DFT results

## tetragonal SrNiAlGe2 (I4mm)
BLYP results
E_f: -0.45 eV atom⁻¹

## tetragonal HfZn2Sb (I-4m2)
MACE-MPA-0 (machine-learned potential) results
E_f: -0.22 eV atom⁻¹

## trigonal HfSn2S4Se2 (P-3m1)
r2SCAN+rVV10 results
E_f: -0.96 eV atom⁻¹

## rhombohedral HfTeH2 (R3m)
RPA@r2SCAN results
E_f: -0.54 eV atom⁻¹

## 3R-molybdenum ditelluride
rVV10 results
E_f: -0.18 eV atom⁻¹
measured: MoTe2 (P21/m): formation enthalpy = -84 kJ/mol (powder, 298.15 K, quoted from O'Hare and Hope)

## Be2ZnCdSe4 (Pm)
PET-OMat-S (machine-learned potential) results
E_f: -0.69 eV atom⁻¹

## monoclinic BiSb3Te6 (Pm)
MACE-MPA-0+D3(BJ) (machine-learned potential) results
E_f: -0.17 eV atom⁻¹

## rhombohedral CaLaAsTe (R3m)
PET-OMAD-S (machine-learned potential) results
E_f: -1.48 eV atom⁻¹

## ScAsO4 (P21/c)
PBEsol results
E_f: -2.28 eV atom⁻¹

## monoclinic Sb3PS2Se4 (Cm)
rVV10 results
E_f: -0.19 eV atom⁻¹

## NbPtGe (P21/m)
PET-OMat-S (machine-learned potential) results
E_f: -0.43 eV atom⁻¹

## Zr4C3P (Pm-3m)
HSE06 results
E_f: -0.93 eV atom⁻¹

## Al4N3P (P-43m)
PET-OMAD-S (machine-learned potential) results
E_f: -0.98 eV atom⁻¹

## orthorhombic Hf2ZrVZn2Ga2 (C222)
HSE06 results
E_f: -0.28 eV atom⁻¹

## tetragonal Sr2Fe2OS2H2 (I4/mmm)
r2SCAN results
E_f: -1.20 eV atom⁻¹

## rhombohedral Ca2BiBr (R-3m)
HSE06 results
E_f: -1.42 eV atom⁻¹

## perovskite YGaO3 (Pnma)
r2SCAN results
E_f: -3.01 eV atom⁻¹

## trigonal K3Ta2NbO9 (P-3m1)
r2SCAN results
E_f: -2.87 eV atom⁻¹

## monoclinic Ga5P3As2 (C2)
r2SCAN results
E_f: -0.50 eV atom⁻¹

## orthorhombic pentacopper silicide (Cmmm)
PBEsol results
E_f: -0.08 eV atom⁻¹

## monoclinic KH2N (P21/m)
HSE06 results
remark: doubtful: it includes the strain energy of another functional's geometry
E_f: -0.36 eV atom⁻¹
measured: formation enthalpy = -129 kJ/mol (298 K)

## tetragonal Rb2CdF4 (I4/mmm)
PBEsol results
E_f: -2.51 eV atom⁻¹

## tetragonal Li7O2Cl3 (I4/mmm)
PBEsol results
E_f: -1.87 eV atom⁻¹

## orthorhombic TiMoN (Pmn21)
BEEF-vdW results
E_f: -0.83 eV atom⁻¹